Simulation summary

When LaIrGe (space group I4₁md, #109) is calculated with PBEsol, the cell volume per atom is 22 Å³/atom. When wurtzite AlSb (-2.25% uniaxial strain along [0001]) is calculated with r2SCAN, the cell volume per atom is 29 Å³/atom. In experiments on unstrained AlSb (F-43m), the volume is 28.86 Å³/atom (diffraction). We ran EAM (force field) on CoPtPdNi (space group Pm, #6) (+0.5% biaxial strain in the (001) plane) and found that its cell volume per atom is 13 Å³/atom. We ran EAM (force field) on Fe₂Pt₃Ni₃ (space group P4mm, #99) (-2% uniaxial strain along [001]) and found that its cell volume per atom is 12 Å³/atom. When LaAl2BO6 (space group R32) is calculated with MACE-MPA-0 (machine-learned potential), the cell volume per atom is 10 Å³/atom. When GeSi₂N₄ (space group Cc, #9) (+2% biaxial strain in the (001) plane) is calculated with GFN1-xTB (tight binding), the cell volume per atom is 11 Å³/atom. We ran PET-OMAD-S (machine-learned potential) on Hf₆CN₅ (space group C2/m, #12) (+0.8% uniaxial strain along [100]) and found that its cell volume per atom is 12 Å³/atom. When Pd₅Ge₂ (space group R3̄m, #166) is calculated with PBEsol, the cell volume per atom is 15 Å³/atom. We ran PBEsol on CoFe₂O₄ (space group Fd3̄m, #227) and found that its cell volume per atom is 9 Å³/atom. We ran CHGNet 0.3.0 (machine-learned potential) on PbCl2-type BaCl₂ and found that its cell volume per atom is 30 Å³/atom. Experimentally, BaCl2 (Pnma) has a volume of 29.24 Å³/atom (diffraction). When Cd₃ZnTe₂Se₂ (space group Cmm2, #35) (-0.75% uniaxial strain along [010]) is calculated with LDA, the cell volume per atom is 29 Å³/atom. We ran optB86b-vdW on MgZn₃SSe₂Te (space group Pm, #6) and found that its cell volume per atom is 24 Å³/atom. We ran PBEsol on LaSi₂ (space group I4/mmm, #139) and found that its cell volume per atom is 25 Å³/atom. We ran GFN1-xTB (tight binding) on Ti₄CN₃ (space group Pm3̄m, #221) (-0.5% uniaxial strain along [110]) and found that its cell volume per atom is 9 Å³/atom. When ZrSi7C4Ge4 (space group P3m1) is calculated with PET-OMAD-S (machine-learned potential), the cell volume per atom is 15 Å³/atom. When SrSnSb (space group R3, #146) is calculated with PET-OMAD-S (machine-learned potential), the cell volume per atom is 34 Å³/atom.